Compound & Space group & System & Theory & Remark & Result & experiment \\
\hline
SbCl5 & P63/mmc & (10-11) surface & r2SCAN+rVV10 & - & surface energy γ 0.09 J/m2 & - \\
tetragonal copper cadmium aluminum sulfide CuCd2AlS4 & I-4, No. 82 & - & derived from AMSET without the carriers' screening of phonons (r2SCAN's bands fitted to HSE06's, with spin-orbit coupling), and from the phonons' Boltzmann equation (r2SCAN) & - & n-type zT_max at 600 K with κ_lat extrapolated from 300 K 0.092 & - \\
trigonal TaGeSi & P3_212, No. 153 & - & r²SCAN & - & modulus of rigidity (G) 137 GPa; modulus of elasticity 327 GPa & - \\
NiB & Cmcm & - & r²SCAN & - & modulus of rigidity (G) 121 GPa; modulus of elasticity 318 GPa & - \\
NaScGe2O6 & C2/c & - & r2SCAN, from the elastic constants & - & vL (polycrystal) 5.96 km s⁻¹; polycrystalline shear wave velocity vs 3.43 km s⁻¹; elastic Debye temperature 484 K & - \\
rhombohedral CaSnB2O6 & R-3, No. 148 & - & r²SCAN & - & K0 129 GPa & - \\
K2NaInSb2 & Cmce & - & r²SCAN & - & volumetric mass density 3.74 g/cm³; formation energy with respect to competing phases -67 meV per atom; cohesive energy 2.35 eV per atom & K2NaInSb2 (phase not stated): density = 3.784 g/cm³ (calculated from X-ray cell) \\
cubic vanadium nickel germanide V6NiGe & Pm-3, No. 200 & - & r²SCAN & - & K0 200 GPa & - \\
ZrNi2Be3 & P6/mmm & - & r2SCAN+rVV10 & - & volume 11.1 Å^3/atom & - \\
hexagonal Mo-Ru compound MoRu7 & P-6m2, No. 187 & - & r²SCAN & - & formation energy per atom -0.04 eV per atom & - \\
monoclinic nickel gallium tungsten oxide NiGaW2O8 & Pc, No. 7 & - & r2SCAN+U & without scattering by spins & r2SCAN+U phonon thermal conductivity in the a direction at room temperature from Boltzmann transport theory 7.80 W/(m K); r2SCAN+U phonon thermal conductivity in the b direction at room temperature from the Boltzmann transport equation 5.10 W/(m K); lattice thermal conductivity along the c axis at room temperature (BTE, r2SCAN+U) 5.85 W/(m K); lattice thermal conductivity along the most conductive direction at room temperature (BTE, r2SCAN+U) 7.80 W/(m K); κl,avg (300 K, isotopically pure, BTE, r²SCAN+U) 6.11 W/(m K) & - \\
monoclinic potassium strontium nitride KSrN4 & C2/m, No. 12 & (111) surface & r2SCAN+rVV10 & - & workfunction 1.53 eV & - \\
hexagonal hafnium telluride Hf2Te3 & P6_3/mmc, No. 194 & - & r2SCAN+rVV10 & - & formation energy per atom -0.83 eV per atom & - \\
cubic lanthanum iridium silicide LaIrSi & P2_13, No. 198 & - & r²SCAN & - & volume 21.9 Å^3/atom & volume = 21.47 Å³/atom (diffraction) \\
rhombohedral Y2SiCl2 & R-3m, No. 166 & - & r2SCAN+D4 & - & K0 26 GPa & - \\
chalcopyrite CdSiAs2 & I-42d & - & time-dependent r2SCAN & - & main peak position of the TDDFT energy-loss function 15.7 eV & - \\
monoclinic lithium tin selenide Li3Sn4Se8 & C2/m, No. 12 & - & r2SCAN+rVV10 & - & volume 23.2 Å^3/atom & - \\
trigonal magnesium palladium antimonide Mg2Pd3Sb & P-3m1, No. 164 & (01-12) surface & r²SCAN & - & surface energy γ 0.94 J/m2 & - \\
W2B & I4/m & - & isotropic Eliashberg theory in r2SCAN & - & r2SCAN superconducting transition temperature from isotropic Eliashberg theory 5.5 K & W2B (I4/mcm): superconducting temperature = 3.1 K \\
monoclinic thallium terbium chloride TlTbCl4 & C2/c, No. 15 & - & HSE06 with spin-orbit coupling where it matters, at 300 K & without spin-orbit coupling & m*_DOS,e (HSE06) 3.62 m0 & - \\
cubic strontium disilicide & P4_332, No. 212 & - & r²SCAN & - & volume 23.4 Å^3/atom & volume = 23.26 Å³/atom (diffraction) \\
orthorhombic Sm-Rh-Al compound Sm3Rh3Al & Cmcm, No. 63 & - & a learned potential, harmonic, on a structure that the potential relaxed and DFT didn't & - & lowest zone-center optical phonon frequency (MLIP, imaginary shown as negative) 35 cm⁻¹; ω_max(Γ) (MLIP, no LO-TO splitting) 349 cm⁻¹; lowest cell-doubling zone-boundary phonon frequency (MLIP, imaginary modes shown as negative) 20 cm⁻¹; imaginary soft-mode frequency from an ML potential (most negative value, 0 if none) 0 cm⁻¹; MLIP maximum phonon frequency 358 cm⁻¹; mean phonon frequency ⟨ω⟩ (MLIP) 126 cm⁻¹ & - \\
monoclinic CdAg2GeTe3Se & Cm, No. 8 & - & HSE06 & - & calculated minimum vertical gap between the valence and conduction bands 0.64 eV & - \\
monoclinic Mg3Se2S & Cc, No. 9 & - & strained cells' stresses (r2SCAN) & - & longitudinal elastic constant cl (input to AMSET) 78 GPa & - \\
cubic ordered Cd0.75Zn0.25Te & P-43m, No. 215 & - & r2SCAN+rVV10, harmonic & - & r2SCAN+vdW rms vibrational amplitude of Te per Cartesian direction at 298 K 0.1251 angstrom & - \\
monoclinic calcium aluminum phosphide Ca3Al2P4 & C2/c, No. 15 & (001) surface & r²SCAN & - & surface energy γ 0.80 J/m2 & - \\
diamond cubic silicon & Fd-3m, No. 227 & (111) surface & r²SCAN & - & surface energy γ 1.77 J/m2 & surface energy = 1.2 J/m² (single crystal, (111) face, low temperature, cleavage) \\
Sc3Ni2 & I4/mmm & - & r²SCAN & - & α²F-weighted log-average phonon energy from r2SCAN 12.9 meV; defect-free London length λL with the r2SCAN functional 49 nm; r2SCAN superconducting coherence length in the clean limit 2730 nm; twice the first moment of the Eliashberg function α²F(ω) in r2SCAN 97 meV² & - \\
tetragonal Sc2GeO2 & I4/mmm, No. 139 & - & r2SCAN+rVV10 & - & net magnetization 0.00 μ_B/atom & - \\
tetragonal HfGeS & P4/nmm, No. 129 & - & r²SCAN & - & net magnetization 0.00 μ_B/atom & - \\
freieslebenite (PbAgSbS3) & - & - & HSE06, on the structure from r2SCAN+rVV10 & - & HSE06 electronic dielectric constant 9.17 & - \\
hexagonal Ni-Nb-Ga compound Ni2NbGa & P6_3/mmc, No. 194 & (11-21) surface & r²SCAN & - & workfunction 4.48 eV & - \\